Calculated properties

MnCuF₄ in Pc, monoclinic
functional: r2SCAN+U
maximum atomic magnetic moment μ_max: 4.21 Bohr magnetons
μ0M: 0.67 T

iron oxyhydroxide in P31m, trigonal, double counting: following, kelvin: 600
functional: PBEsol+DMFT at 600 K
minimum of the magnetic-ion character at the VBM and at the CBM (DMFT, 0 if gapless or if the gap is set by a wide band): 37 %

tetragonal CoSe in P4/nmm
functional: r2SCAN
cell volume per atom: 19 Å3/atom
observed: CoSe (P63/mmc): volume = 15.12 Å³/atom (diffraction)

TlNaSe₂ in R-3m, rhombohedral
functional: r2SCAN+rVV10
net spin moment: 0.0 μB per atom

tetragonal antiperovskite lithium hydroxide chloride
functional: HSE06
calculated Eg (direct): 7.11 eV

TaFr₂OF₅ in Cmc2₁, orthorhombic
functional: r2SCAN+rVV10
volumetric mass density: 6.61 g cm⁻³
ΔE vs. competing phases: 9 meV/atom

GaPtZrLi in F-43m, cubic
functional: HSE06
calculated Eg (direct): 2.35 eV

Mg₂LuTlO₅ in P6₃/mmc, hexagonal
functional: r2SCAN
cell volume per atom: 14 Å3/atom